When W3MoSe4Te4 [Pmm2] is calculated with HSE06 (remark: doubtful), the orientationally averaged effective hole mass (harmonic average) is 1.086 m₀.

When LiYCl4 [C2/m] is calculated with DD-r2SCANH+SOC, the calculated smallest direct gap is 7.252 eV.

When Ta2TiSi2C5 [P3m1] (-4.5% biaxial strain in the (11-20) plane) is calculated with HSE06, the calculated band gap is 0.00 eV.

When ScAlN2 [R3m] is calculated with GLLB-SC (remark: doubtful), the electron effective mass m* is 1.64 m₀.

We ran PBEsol on BaScGeF [P4/nmm] and found that its elastic tensor component C33 is 48.32 GPa, its elastic tensor component C44 is 21.45 GPa, its isotropic Poisson ratio (VRH) is 0.275, its isotropic aggregate V_P is 3.993 km s⁻¹, its polycrystalline shear wave velocity is 2.225 km s⁻¹ and its Debye temperature from elastic wave velocities is 254.2 K.

When Sc3VRu4 [P4/mmm] is calculated with LDA, the average volume per atom is 14.8 Å^3/atom.

When La2Cu2SbP [P-6m2] is calculated with HISS, the calculated band gap is 0.00 eV.

We ran r2SCAN+SOC on Ge13C [I-4m2] (+1% biaxial strain in the (001) plane) and found that its density of states N(E) averaged over approximately E_F ± 0.4 eV is 0.078 states/eV per atom.

We ran HLE17 on ZrIrSi [Pnma] and found that its calculated band gap is 0.00 eV. Measurements on it find a band gap of 0 eV (a metal, no gap).

We ran r2SCAN on VMo [Fd-3m] and found that its bulk modulus B_0 is 234 GPa.

When h-BN-type MgO (at 4 GPa) is calculated with PBEsol+D3, the average volume per atom is 10.6 Å^3/atom. Measurements on MgO (Fm-3m) at ambient pressure find a volume of 9.33 Å³/atom (diffraction).

We ran r2SCAN on RbBr3 [P-1] and found that its average volume per atom is 42.4 Å^3/atom.

When MgZn5Te6 [P3m1] (+0.8% biaxial strain in the (10-10) plane) is calculated with PBEsol (remark: without LO-TO splitting), the maximum zone-center phonon frequency (no LO-TO splitting) is 282 cm-1.

When Fr2BaPbF6 [R3] is calculated with r2SCAN, the formation energy per atom is -3.12 eV/atom.

When Nb6PdAu [Pm-3] is calculated with r2SCAN, the isotropic aggregate V_P is 5.371 km s⁻¹, the polycrystalline shear wave velocity is 2.691 km s⁻¹ and the Debye temperature from elastic wave velocities is 346.1 K.

We ran r2SCAN+rVV10 on Ru5Ni [P-6m2] and found that its density of states N(E) averaged over approximately E_F ± 0.2 eV is 0.915 states/eV per atom.